According to PBEsol, ZnCdMg₂O₄ (Amm2) has a lowest optical phonon at the zone centre (negative if imaginary) of 71.79 cm⁻¹.
According to r2SCAN, infinite-layer NiLaO₂ (ε_biax = -0.8% in the (001) plane) (remark: doubtful) has a lowest optical phonon at the zone centre (negative if imaginary) of 87.53 cm⁻¹.
According to HSE06, Zn2SnSiAs4 (I-42m) (at 0.5 GPa) has a lowest optical phonon at the zone centre (negative if imaginary) of 71.02 cm⁻¹.
According to PBEsol, LaYCo (Immm) (at 8 GPa) has a lowest optical phonon at the zone centre (negative if imaginary) of 66.24 cm⁻¹.
At the SevenNet-0 (machine-learned potential) level, PtTe₂ (P-3m1) (-2.4% biaxial strain parallel to (0001), zero out-of-plane strain) shows a lowest optical phonon at the zone centre (negative if imaginary) of 73.73 cm⁻¹.
At the PBEsol level, scheelite-type MoCaO₄ (I4₁/a) shows a lowest optical phonon at the zone centre (negative if imaginary) of 104.8 cm⁻¹, a mean lattice thermal conductivity at 300 K of 2.750 W/(m K), a lattice thermal conductivity across the c axis at 300 K of 2.815 W/(m K), a lattice thermal conductivity along the c axis at 300 K of 2.619 W/(m K) and a mean lattice thermal conductivity at 300 K with a single isotope of each element of 2.774 W/(m K). In experiments on MoCaO4 (I41/a), the thermal conductivity is 3.97 W/(m K) (298 K), the thermal conductivity is 3.95 W/(m K) (in the basal plane, 295 K, quoted from Flournoy and Brixner 1965) and the thermal conductivity is 3.8 W/(m K) (tetragonal, along c, 300 K).
According to LDA, gamma-GaSe (R3m) (+1.6% uniaxial strain along [11-20]) has a lowest optical phonon at the zone centre (negative if imaginary) of 56.14 cm⁻¹.
At the HSE06 level, SrAg2Ga (R-3m) (-0.8% uniaxial strain along [1-100]) shows a lowest optical phonon at the zone centre (negative if imaginary) of 44.69 cm⁻¹.
At the HSE06 level, CdPt₅ (P4/mmm) shows a lowest optical phonon at the zone centre (negative if imaginary) of 30.32 cm⁻¹.
At the rVV10 level, WSCl₄ (P-1) shows a lowest optical phonon at the zone centre (negative if imaginary) of 44.26 cm⁻¹.
At the r2SCAN level, Ag4Al3 (Immm) (+1% biaxial strain in the (001) plane) shows a lowest optical phonon at the zone centre (negative if imaginary) of 51.56 cm⁻¹.
According to PBEsol, B2 KH (ε_biax = -2.4% in the (001) plane) has a lowest optical phonon at the zone centre (negative if imaginary) of 470.2 cm⁻¹, a mean electronic relative permittivity of 3.286, a long-wavelength refractive index (mean over directions) of 1.813 and a birefringence (extraordinary less ordinary index) of 0.009. Experiment gives unstrained KH (cubic, Fm-3m) a refractive index of 1.453 (at 589 nm).
At the PBEsol level, ZrPdAuSn (F-43m) (on the lattice of ZrPdCuSn) shows a lowest optical phonon at the zone centre (negative if imaginary) of 108.6 cm⁻¹.
At the r2SCAN level, CoHgC4N4Se3S (P1) shows a lowest optical phonon at the zone centre (negative if imaginary) of 35.61 cm⁻¹.
According to PBEsol, ScGe2GaSeS4 (Cm) (on the lattice of ScGe2SbSeS4) has a lowest optical phonon at the zone centre (negative if imaginary) of -123.9 cm⁻¹.
According to r2SCAN, Cu₃PS₄ (P-43m) has a lowest optical phonon at the zone centre (negative if imaginary) of 75.35 cm⁻¹.